1. CuGaSn (F-43m, No. 216): SevenNet-l3i5 (machine-learned potential) polycrystalline longitudinal sound velocity 3.381 km s⁻¹, aggregate shear-wave velocity VS 1.313 km s⁻¹, elastic-constant Debye temperature TD 163.6 K
2. IrPdGe4 (P4/mmm, No. 123): HSE06 lowest optical-branch frequency at the BZ center (negative for an imaginary mode) 94.57 cm^-1
3. CuAl2-type AgIn2, (110)-plane biaxial strain: -4.5%: r2SCAN (remark: doubtful) E(ε) − E(0) 17.33 meV/atom
4. GaAl2N3 (P-3m1, No. 164): PET-OMat-S (machine-learned potential) average κL at room temperature 14.54 W/(m·K), κ_lat ⊥ c at room temperature 15.44 W/(m·K), κL along the c axis at room temperature 12.74 W/(m·K), isotopically pure lattice thermal conductivity κ_pure at room temperature, averaged over x, y and z 14.62 W/(m·K)
5. NiAs-type SnCu (P6_3/mmc, No. 194), (10-10)-plane biaxial strain: -2.4%: r2SCAN length of lattice vector c 4.893 angstrom, D_calc 8.322 g/cm³, avg. NN distance rNN 2.567 angstrom, shortest Sn–neighbor distance in the first coordination shell 2.687 angstrom, distance from Sn to its farthest first-shell neighbor 2.691 angstrom, out-of-plane strain ε⊥ for the (10-10) orientation 2.692 % [observed: unstrained SnCu (NiAs type (B8), P63/mmc): a = 4.2, c = 5.1 Å]
6. CrIr3 (P2/m, No. 10): r2SCAN+rVV10 (remark: not the ground state) atomic volume 13.8 Å³/atom
7. ordered Si0.5Ge0.5C (P-4m2, No. 115): HSE06 (remark: doubtful: it includes the strain energy of another functional's geometry) ΔE_mix vs. F-43m SiC and F-43m GeC 8.280 meV/atom
8. GeSi5 (I-4m2, No. 119), -2.4% [001] uniaxial strain, lateral dimensions fixed: r2SCAN avg. NN distance rNN 2.345 angstrom, shortest Ge–neighbor distance in the first coordination shell 2.371 angstrom, distance from Ge to its farthest first-shell neighbor 2.371 angstrom
9. Pt2CuAl2 (P3m1, No. 156): PET-OMat-S (machine-learned potential) polycrystalline shear modulus in the Voigt-Reuss-Hill approximation 35.28 GPa, modulus of elasticity (Hill average) 98.08 GPa, elastic stiffness constant C11 204.5 GPa, elastic stiffness constant C12 126.3 GPa, elastic stiffness constant C13 115.6 GPa, elastic stiffness constant C33 214.2 GPa
10. HfTiMoCo (P4mm, No. 99), in the unit cell of HfTiMoPt: PBEsol+DMFT largest persistent d-electron local moment in the paramagnet 0.377 Bohr magnetons, largest unscreened (instantaneous) d-shell local moment 1.774 Bohr magnetons, quasiparticle mass enhancement factor m*/mb 1.400
11. Sr2CP2BrI (Cm, No. 8): GW (G0W0 from r2SCAN) theoretical band gap Eg 2.87 eV
12. Hf2ZrRh (P4/mmm, No. 123): PBEsol lowest optical-branch frequency at the BZ center (negative for an imaginary mode) 82.94 cm^-1, ρab (phonon-limited, 300 K) 37.64 μΩ cm, phonon contribution to the c-axis resistivity at room temperature 48.32 μΩ cm, electron mean free path at room temperature 3.094 nm
13. Sc2SbAsSe6 (Pm, No. 6): PET-OMat-S (machine-learned potential) atomic volume 26.5 Å³/atom
14. V6RhPd (Pm-3, No. 200): r2SCAN atomic volume 13.5 Å³/atom
15. Sr2Pt2Cd (Immm, No. 71): rev-vdW-DF2 atomic volume 25.1 Å³/atom [observed: volume 24.86 Å³/atom (293 K, diffraction)]
16. Y2PtCd (Fm-3m): PBEsol elastic stiffness constant C44 31.33 GPa, Poisson's ratio (Hill) 0.354, polycrystalline longitudinal sound velocity 3.823 km s⁻¹, aggregate shear-wave velocity VS 1.819 km s⁻¹, elastic-constant Debye temperature TD 216.1 K
17. Ca2Fe3CoSi4 (C222): PBEsol net spin moment 0.10 μB per atom
18. CsRbHCl (R3m, No. 160): LC-ωPBE atomic volume 35.1 Å³/atom
19. YScCS (P-6m2, No. 187): HSE06 atomic volume 17.1 Å³/atom
20. La10CuAu (I4/mmm, No. 139): PET-OMat-S (machine-learned potential) atomic volume 33.2 Å³/atom
21. palmierite-type Sr3V2O8, (0001)-plane biaxial strain: -1.2%: r2SCAN atomic volume 13.8 Å³/atom [observed: unstrained Sr3V2O8 (R-3m): volume 14.10 Å³/atom (diffraction)]
22. Ga4PAs2Sb (I-42m): PBEsol compression modulus 67 GPa
23. TiGaSi (Cmcm, No. 63), (001)-plane biaxial strain: -2.4%: HSE06 theoretical band gap Eg 0.00 eV
24. CsAcSeTe (R3m, No. 160): HSE06 theoretical band gap Eg 2.70 eV
25. SiGe4C (P3m1, No. 156): PET-MAD-S 1.6 (machine-learned potential) lowest optical-branch frequency at the BZ center (negative for an imaginary mode) 65.92 cm^-1
26. KGeH3 (R3m): PET-OMAD-S (machine-learned potential) lowest optical-branch frequency at the BZ center (negative for an imaginary mode) 38.33 cm^-1
27. LuTiN2 (R-3m, No. 166): r2SCAN+SOC atomic volume 11.1 Å³/atom
28. SrMg2In2 (I4/mmm): r2SCAN atomic volume 28.4 Å³/atom
29. CsYSe2 (R3m): N12 E_f -1.57 eV atom⁻¹
30. ordered Sr0.75Ca0.25S (Pm-3m, No. 221): SG4 highest zone-center phonon frequency of the computed cell 231.9 cm^-1, Poisson's ratio (Hill) 0.232, polycrystalline longitudinal sound velocity 5.407 km s⁻¹, aggregate shear-wave velocity VS 3.195 km s⁻¹, elastic-constant Debye temperature TD 357.1 K
31. CuAu-I-type GaAs0.5Sb0.5: SCAN atomic volume 25.7 Å³/atom
32. TiCuCoAl (F-43m, No. 216), in the unit cell of TiIrCoAl: r2SCAN avg. NN distance rNN 2.595 angstrom, average nearest-neighbor distance at the 8-coordinate Cu site 2.595 angstrom